Simulation summary

Compound, Symmetry, System, Method, Remark, Magnetic moment per atom [μ_B/atom], measured
Ag2FeSiS4, Pc, spins 90° spiral, HSE06, -, 0.00, -
trigonal Co3Pd2Pt3, P3m1, -, HSE06, -, 1.01, -
hexagonal Laves phase Mn2Co3Ge, -, -1.5% (11-20) biaxial strain, r2SCAN, -, 2.12, -
TiNiO3, R3c, -, r2SCAN, not the ground state, 0.40, "TiNiO3 (R-3): saturation moment per atom = 0.446 μB (in a saturating field, 1.5 K, pulsed-field magnetisation)"
rhombohedral erbium oxyfluoride, -, -, r2SCAN+SOC, -, 0.98, -
rhombohedral FeNiMn2O6, R3, -, SCAN, not the ground state, 1.20, -
cubic Mn7Pb, Fm-3m, -, LDA, -, 3.03, -
cubic Cs2UI6, Fm-3m, -, MS-B86bl, -, 0.22, -
trigonal Zr2Nb3CrN6, P3m1, ferromagnetic (0001) planes stacked antiferromagnetically, r2SCAN, -, 0.00, -
trigonal Fe2Co9Pd, P3m1, +1% strain applied along the [0001] axis, PBEsol, -, 1.65, -
orthorhombic CoPt6Ni5, Immm, -, N12, -, 0.59, -
hexagonal HfFe6Ge4Si2, P6/mmm, -, r2SCAN, -, 0.00, -
MnCoGe, P63/mmc, -, LDA, -, 1.02, saturation moment per atom = 0.92 μB (Ni2In type)
monoclinic AgNiI4, C2, shear strain of +4.5% between the [010] and [100] directions, GAM, -, 0.00, -
ZnNi5, Cmmm, on the lattice of MgNi5, HSE06, -, 0.60, -
tetragonal SrMoFeP2, I-4m2, -, MS-PBEl, -, 0.51, -
tetragonal Ba2NiAs2, I4/mmm, -, r2SCAN+rVV10, -, 0.39, -
orthorhombic VAu2, Cmcm, +1.2% (010) biaxial strain, vdW-DF2, -, 0.00, -
tetragonal GdCoPb5, P4/mmm, -, PBEsol+U+SOC, -, 1.12, -
Sc3Co2Al4, P-6, spins ferromagnetic, MS0, -, 0.08, -
orthorhombic Co5Ni3Pt2, Amm2, -, OFR2, -, 1.15, -
tetragonal Ti4CoCu8Al3, P4/mmm, at 4 GPa, r2SCAN+rVV10, -, 0.32, -
cubic Ir3Ga, Fm-3m, -, r2SCAN, -, 0.44, -
CuNi5Zn2, I4/mmm, on the lattice of CuNi5Al2, r2SCAN+rVV10, -, 0.23, -
L12-ordered CoPt3, -, -1% (110) biaxial strain, vdW-DF-cx, -, 0.68, unstrained Co0.25Pt0.75 (Pm-3m): saturation moment per atom = 0.61 μB
TiCoCuNi, F-43m, on the lattice of TiCoCuAl, LDA, -, 0.00, -
cubic chromium(III) chloride, Pm-3m, constrained to the MoCl3 lattice, LAK, -, 0.75, "unstrained CrCl3 (rhombohedral low-temperature phase, R-3): saturation moment per atom = 0.75 μB (in a saturating field, 2 K, magnetization)"
tetragonal VNi, I41/amd, -, MS-B86bl, -, 0.74, -
monoclinic FePd2Ni6, C2/m, -, r2SCAN, -, 0.89, -
tetragonal Pu3Sn, P4mm, -, rev-vdW-DF2, -, 0.00, -
hexagonal CaFe6Ni3As5, P63/mmc, -, PBE, -, 0.00, -
orthorhombic Au4MnNiGe2S8, Amm2, -, TM, -, 0.32, -